Calculated properties

When C15 ZrMn2 (Fd-3m) is calculated with SevenNet-0 (machine-learned potential) (remark: without LO-TO splitting), the highest optical phonon frequency at Γ is 252 cm-1.
When sodium bismuthide (Fm-3m) is calculated with PBEsol+SOC (remark: without LO-TO splitting), the highest optical phonon frequency at Γ is 152 cm-1.
When CuCo2MnGe2 (P-3m1) is calculated with PET-OMat-S (machine-learned potential) (remark: without LO-TO splitting), the highest optical phonon frequency at Γ is 275 cm-1.
We ran rev-vdW-DF2 on h-BN (P63/mmc) (+1.6% uniaxial strain along [11-20], other dimensions held) (remark: without LO-TO splitting) and found that its highest optical phonon frequency at Γ is 1313 cm-1. Experimentally, unstrained BN (hexagonal, P63/mmc) has a highest zone-centre phonon of 1370 cm⁻¹ (Lorentz oscillator parameters from literature infrared data).
We ran MACE-MPA-0+D3(BJ) (machine-learned potential) on CsAuO (Cmcm) (remark: without LO-TO splitting) and found that its highest optical phonon frequency at Γ is 499 cm-1.
We ran Stillinger-Weber (force field) on ordered Cd0.625Hg0.375Te (Cm) (remark: without LO-TO splitting) and found that its highest optical phonon frequency at Γ is 200 cm-1.
When Hf4CP3 (Pmmm) is calculated with MACE-MPA-0 (machine-learned potential) (remark: without LO-TO splitting), the highest optical phonon frequency at Γ is 437 cm-1.
We ran DFT-PBEsol on a 2D slab of antimony triselenide (remark: without LO-TO splitting) and found that its highest optical phonon frequency at Γ is 212 cm-1.
We ran DFT-PBE on ZrW2 (Fd-3m) (remark: without LO-TO splitting) and found that its highest optical phonon frequency at Γ is 256 cm-1.
When ordered Ge0.5Sn2.5N4 (Pm) is calculated with DFT-PBEsol (remark: without LO-TO splitting), the highest optical phonon frequency at Γ is 807 cm-1.
We ran DFT (r2SCAN) on In4N3P (P-43m) (remark: without LO-TO splitting) and found that its highest optical phonon frequency at Γ is 500 cm-1.
When wurtzite indium nitride (P63mc) is calculated with DFT-PBEsol (remark: without LO-TO splitting), the highest optical phonon frequency at Γ is 561 cm-1. Experiment gives InN (F-43m) a highest zone-centre phonon of 457 cm⁻¹ (film, Raman scattering).
We ran rigid-ion Morse (force field) on Sr2TiSnO6 (I4/m) (+1.6% axial strain in the [100] direction) (remark: doubtful: this method may have relaxed the cell to another structure than the given one; without LO-TO splitting) and found that its highest optical phonon frequency at Γ is 862 cm-1.
When SrGaGeH (P3m1) (-2% biaxial strain parallel to (10-10)) is calculated with DFT (r2SCAN) (remark: without LO-TO splitting), the highest optical phonon frequency at Γ is 1218 cm-1.
We ran MACE-MPA-0 (machine-learned potential) on TiTaNb5N7 (Cm) (remark: without LO-TO splitting) and found that its highest optical phonon frequency at Γ is 546 cm-1.
When CoAl3 (P4/mmm) (+1.2% uniaxial strain along [100]) is calculated with DFT-PBE (remark: without LO-TO splitting), the highest optical phonon frequency at Γ is 305 cm-1.